{"formula": "SnGeBi4Se8", "sg": "C2/m", "xc": "LDA", "remark": "doubtful: the gap is so narrow that the bands may be inverted", "hole mass (harmonic mean over directions) [m_e]": 0.155}
{"formula": "GeSi₃C₃Sn", "sg": "P3m1, trigonal", "case": "at 6 GPa", "xc": "LDA (VWN)", "calculated band gap [eV]": 0.0}
{"formula": "Ba4Y2Mn7O15", "sg": "Cmmm", "xc": "PBE+U", "formation energy [eV per atom]": -2.6}
{"formula": "In₃Ga₂AlSb₆", "sg": "Cm, monoclinic", "xc": "r²SCAN", "mean electron effective mass [electron masses]": 0.03}
{"formula": "cubic Laves phase MgZn₂", "xc": "PBE", "volume [Å³ per atom]": 17, "experiment": "MgZn2 (P63/mmc): volume = 16.23 Å³/atom (diffraction)"}
{"formula": "CdI2-type MgBr₂", "case": "-0.5% biaxial strain in the (0001) plane", "xc": "HSE06@PBE", "calculated band gap [eV]": 5.6, "experiment": "unstrained MgBr2 (P-3m1): band gap = 8.2 eV"}
{"formula": "ScAlO₃", "sg": "R3c, rhombohedral", "case": "at 6 GPa", "xc": "AM05", "calculated smallest direct gap [eV]": 4.941}
{"formula": "wurtzite CuI", "case": "+1.6% uniaxial strain along [0001]", "xc": "PBE", "lowest optical phonon at the zone centre (negative if imaginary) [cm⁻¹]": 42.11}
{"formula": "D03 Cu3Al", "sg": "Fm-3m", "case": "at 12 GPa", "xc": "LAK", "density of states within about 0.2 eV of the Fermi level [states/eV per atom]": 0.245, "mean Fermi velocity [10⁵ m/s]": 12.31}
{"formula": "YScIn₂N₄", "sg": "P1, triclinic", "xc": "LDA", "calculated band gap [eV]": 0.9}
{"formula": "MoSe₂", "case": "2D form, +0.5% uniaxial strain in its plane, at right angles to a shortest lattice vector", "xc": "Stillinger-Weber (force field)", "lowest optical phonon at the zone centre (negative if imaginary) [cm⁻¹]": 166.6}
{"formula": "ordered Sn₀.₂₅Si₀.₇₅", "sg": "P2/m, monoclinic", "xc": "r²SCAN", "calculated band gap [eV]": 0.4}